Crystal & Space group & Case & Theory & Calculated energy band gap [eV] & observed \\
\hline
CoAl₆Ge₂ & P6̄2m & ordered P6̄2m structure with 42% unlike-atom pairs & HSE06 & 0.00 & - \\
BaHfAsPO₈ & Cm & - & mBJ & 6.37 & - \\
AgCN & R3m & +1% biaxial strain parallel to (112̄0) & TPSSh & 4.33 & - \\
TaNbNi & Fmmm & - & HSE06 & 0.00 & - \\
Ti₂SnSe₆ & P3̄1m & at 1 gigapascals & rev-vdW-DF2 & 0.00 & - \\
Gd₂CuO₄ & I4/mmm & - & HSE03 & 0.00 & band gap = 1.41 eV (powder, diffuse reflectance) \\
AlPb₂TaO₆ & I4/m & at 6 gigapascals & AM05 & 2.64 & - \\
Sc₂AsPO₆ & R3m & - & LMBJ & 4.40 & - \\
Na₂HgF₆ & Fm3̄m & - & r²SCAN & 0.00 & - \\
C₅H₅ClIN & P2₁/m & - & HLE16 & 1.64 & - \\
SrCaSnP₂ & Cmc2₁ & - & TASK & 1.13 & - \\
Cu₂In & Pnma & - & GGA-PBEsol & 0.00 & - \\
ScHf₃C₂S₂ & P3m1 & - & vdW-DF-cx & 0.00 & - \\
MgSnCl₆ & R3̄ & - & GLLB-SC & 4.56 & - \\
MgHg₄Zn₃Te₈ & P3m1 & - & revM06 & 2.31 & - \\
AlB₄N₃As₂ & R3m & - & GGA-PBEsol & 0.00 & - \\
ZrRuCoGe & F4̄3m & - & HSEsol & 0.00 & - \\
Ti₄ZnRh & P4/nmm & - & WC & 0.00 & - \\
Ca4Zr3O10 & I4/mmm & - & HSE06 & 4.72 & - \\
UFe₂Ge₂ & I4/mmm & - & PBEsol+SOC & 0.00 & band gap = 0 eV (ThCr2Si2 type, a metal, no gap) \\
Nb₂Cr₂CN₂ & Imm2 & - & r²SCAN & 0.00 & - \\
Al4N2PAs & Pmm2 & - & N12-SX & 0.73 & - \\
RbVN₂ & Fd3̄m & - & SCAN+rVV10 & 0.78 & - \\
Cd4SeTeS2 & Amm2 & +0.8% biaxial strain in the (100) plane & HSE06@PBE & 0.97 & - \\